GGA-PBEsol run on O9Pb3SnTi2 [P4mm, no. 99] finished: ΔEf = -2.1 eV per atom
LDA run on W3MoTe8 [Pmm2] (remark: doubtful: it includes the strain energy of another functional's geometry) finished: ΔEf = -0.1 eV per atom
MACE-MPA-0 (machine-learned potential) run on LiInIr4O8 [F-43m] finished: ΔEf = -0.9 eV per atom
revPBE run on Cu8Mg3Pd [P-4m2, no. 115] (remark: doubtful: it includes the strain energy of another functional's geometry) finished: ΔEf = -0.1 eV per atom
PET-OMat-S (machine-learned potential) run on CuAgAl [Pmmm] finished: ΔEf = 0.2 eV per atom
BLYP run on cubic potassium cadmium trifluoride finished: ΔEf = -2.6 eV per atom
LDA run on MgGeO2 [Pnma] (remark: doubtful: it includes the strain energy of another functional's geometry) finished: ΔEf = -2.1 eV per atom
RPBE run on AlGaIn2S6 [R3, no. 146] (remark: doubtful: it includes the strain energy of another functional's geometry) finished: ΔEf = -0.5 eV per atom
GGA-PBE run on In3ScO6 [R-3], R-3 order with 50% unlike pairs (remark: doubtful: it includes the strain energy of another functional's geometry) finished: ΔEf = -2.0 eV per atom
vdW-DF-cx run on K2MgF4 [I4/mmm] finished: ΔEf = -3.3 eV per atom
PBE+U run on Na2O8V3Zn [R-3m, no. 166] finished: ΔEf = -2.3 eV per atom
r²SCAN+D3(BJ) run on Cl6SiZn [R-3, no. 148] (remark: doubtful: it includes the strain energy of another functional's geometry) finished: ΔEf = -1.2 eV per atom
MACE-MPA-0 (machine-learned potential) run on ordered Hf0.5Zr0.5S2, atomically thin sheet finished: ΔEf = -1.6 eV per atom
PBE+U run on CrCs2Ge3O9 [P-1, no. 2] finished: ΔEf = -2.1 eV per atom
GGA-PBE run on TaNbMoSi6 [P2] finished: ΔEf = -0.5 eV per atom
RPBE run on zinc-blende NbN [F-43m] finished: ΔEf = -0.8 eV per atom; vs experiment: NbN (phase not stated): formation enthalpy = -59 kcal/mol (298 K)
MACE-MPA-0 (machine-learned potential) run on AgAlCuNi [P4mm, no. 99] finished: ΔEf = -0.2 eV per atom
MACE-MPA-0 (machine-learned potential) run on Na2NbO6Os [R-3, no. 148] finished: ΔEf = -2.0 eV per atom
PBE+D3(BJ) run on rock-salt indium(II) selenide [Fm-3m, no. 225] finished: ΔEf = -0.5 eV per atom; vs experiment: InSe (phase not stated): formation enthalpy = -28.2 kcal/mol (298 K, combustion calorimetry)
r²SCAN run on ordered Hf0.5Ti0.5O2 [I-4m2, no. 119] finished: ΔEf = -3.6 eV per atom; vs experiment: HfTiO4 (orthorhombic alpha-PbO2 type, disordered, Pbcn): formation enthalpy = -2034 kJ/mol (powder, 298 K, oxide-melt solution calorimetry with tabulated oxide enthalpies)
PW91 run on Al2In2P3Sb [Amm2, no. 38], Imm2 order (remark: doubtful: it includes the strain energy of another functional's geometry) finished: ΔEf = -0.3 eV per atom
GGA-PBEsol run on NiSi2W [P4/mmm, no. 123] finished: ΔEf = -0.2 eV per atom
AM05 run on ordered Cd0.25Mg0.75O [P3m1, no. 156] finished: ΔEf = -2.3 eV per atom
PET-OMat-S (machine-learned potential) run on cubic perovskite potassium tin triiodide [Pm-3m, no. 221] finished: ΔEf = -1.0 eV per atom